Bi2CuO3(SO4) (C2/c) by r²SCAN+U -> mean Bader basin volume (Bi) 19.4 Å³, mean Bader basin volume (Cu) 9.6 Å³, mean Bader basin volume (S) 3.5 Å³, mean Bader basin volume (O) 14.1 Å³
CeIn2 (Imma) by r²SCAN -> site moments (Ce) 1.22 μB
NiGaO3 (P-1) by r²SCAN+U -> electrons per atom (filled shells, O 2p) 5.0, band centre from the valence band top (filled shells, O 2p) -3.08 eV
Ca6AlCr3Si6O24 (C2/c) by r²SCAN+U -> electron density of states mass 14 m_e, effective density of conduction states at 300 K 1.3e+21 per cm³, distance to the next conduction band of its spin 0.00 eV, distance to the conduction bottom of the other spin 0.04 eV, hole mass 10 m_e, hole density of states mass 7.3 m_e
K3Ce3MgS8 (R-3m) by r²SCAN+rVV10 -> field gradient Vzz (K) -1.74 ×10²¹ V/m², field gradient's asymmetry (K) 0.40, quadrupole coupling size (K) 2.54 MHz, highest NQR line (K) 1.30 MHz, field gradient Vzz (Mg) 0.20 ×10²¹ V/m², field gradient's asymmetry (Mg) 0.00
SrIr2In9 (P6/mmm), 193Ir Mössbauer effect by r²SCAN -> isomer shift against Ir metal (Ir) -0.51 mm/s
MgMn2Ge4O12 (C2) by r²SCAN+U -> elastic constant (C46) -9.5 GPa
KCaBiCl6 (P-31c) by HSE -> calculated band gap 5.21 eV
CuCdCl4·4H2O (P-1) by r²SCAN+U+rVV10 -> volume 12.2 Å³ per atom [measured: volume 12.84 Å³/atom (299 K, diffraction)]
BaYPuO6 (P-31c) by r²SCAN -> site moments (Pu) 1.16 μB, site moments (O) -0.06 μB
AgCu2TeSe4 (I-42m) by r²SCAN+rVV10 -> states at Fermi level with spin-orbit coupling 0.61 per eV per atom
ZrCo5P2 (Immm) by r²SCAN -> mean Bader charge (Zr) 1.77 e, mean Bader charge (Co) -0.08 e, mean Bader charge (P) -0.68 e
niobium(IV) chloride (NbCl4) (C2/m) by r²SCAN+rVV10 shifted to the HSE06 gap -> calculated onset above band gap 0.61 eV, onset of direct absorption at 10 per μm 3.48 eV, direct absorption at 589 nm 0.38 per μm, efficiency of an ideal solar cell 0.5 μm thick by direct absorption 8.5 %
La8Sn3Bi3 (C2) by r²SCAN+rVV10 -> log moment slope with log volume 4.01, hydrostatic bulk modulus 51.7 GPa
Na8Fe2O7 (P21/c) by r²SCAN+U -> hole mass (along c) 8.0 m_e, hole mass (along b) 44 m_e
Zn8Al (I4/mmm) by r²SCAN -> formation energy 0.05 eV per atom
In2AsP (I-42d) by r²SCAN+rVV10 -> mean Bader charge (In) 0.90 e, mean Bader charge (As) -0.85 e, mean Bader charge (P) -0.95 e
Ba2CuNpS5 (Cmc21) by r²SCAN+rVV10 -> mean electron effective mass 6.30 electron masses
Ti4Ge3Si (P21/m) by r²SCAN -> electrons per atom (filled shells, Ti 3d) 3.1, band centre from the Fermi level (filled shells, Ti 3d) -1.98 eV, electrons per atom (filled shells, Ge 4s) 1.3, band centre from the Fermi level (filled shells, Ge 4s) -9.63 eV, electrons per atom (filled shells, Ge 4p) 3.0, band centre from the Fermi level (filled shells, Ge 4p) -3.90 eV
Ba7EuIr2O12 (R32) by r²SCAN -> mean electron effective mass 45.00 electron masses
Y3Au4Ga7 (C2/m) by r²SCAN -> elastic constant (C11) 149 GPa, elastic constant (C12) 69.4 GPa, elastic constant (C13) 62.5 GPa, elastic constant (C22) 178 GPa, elastic constant (C23) 67.4 GPa, elastic constant (C33) 175 GPa
CaPt4Ag (F-43m) by r²SCAN -> elastic constant (C11) 235 GPa, elastic constant (C12) 130 GPa, elastic constant (C44) 83.4 GPa
Sc2Pt4GaAl (P4/mmm) by r²SCAN -> states at the Fermi level 0.41 per eV per atom
Sr6ZnIn (I4/mmm) by r²SCAN -> electrons per atom (filled shells, Zn 3d) 10, band centre from the Fermi level (filled shells, Zn 3d) -7.22 eV, electrons per atom (filled shells, In 5s) 1.7, band centre from the Fermi level (filled shells, In 5s) -5.16 eV, electrons per atom (filled shells, In 5p) 3.6, band centre from the Fermi level (filled shells, In 5p) -1.03 eV
K4CaMn3F12 (Im-3m) by r²SCAN+U -> net magnetic moment 0.00 μB per atom
Cu2MoO4 (Fddd) by r²SCAN -> electron mass (along a) 0.53 m_e, electron mass (along c) 0.78 m_e, electron mass (along b) 2.4 m_e
Sr5Au2N2 (C2/m) by r²SCAN+rVV10 -> plasma frequency 1.77 eV, rms Fermi velocity 3.31 ×10⁵ m/s, resistivity times mean free path 57.8 ×10⁻¹⁶ Ω m², lowest plasma frequency 1.49 eV, highest plasma frequency 2.17 eV, resistivity times mean free path along best axis 37.2 ×10⁻¹⁶ Ω m²
CrFe (Cmme) by r²SCAN -> nearest neighbours (Cr–Cr) 2.44 Å, nearest neighbours (Fe–Fe) 2.44 Å
K3Ce2YS6 (C2/m) by r²SCAN+rVV10 -> calculated band gap 0.76 eV
Ag2AuGa (Pnma) by r²SCAN -> electrons per atom (filled shells, Ag 4d) 9.8, band centre from the Fermi level (filled shells, Ag 4d) -4.85 eV, electrons per atom (filled shells, Au 5d) 9.6, band centre from the Fermi level (filled shells, Au 5d) -4.93 eV, electrons per atom (filled shells, Ga 4s) 1.5, band centre from the Fermi level (filled shells, Ga 4s) -6.31 eV
LaCu5Al7 (Imm2) by r²SCAN -> width of hyperbolic range 0.00 eV, mean interband ε2 from 800 to 2500 nm 38
RaVS3 (Cmc21) by r²SCAN -> formation energy -1.64 eV per atom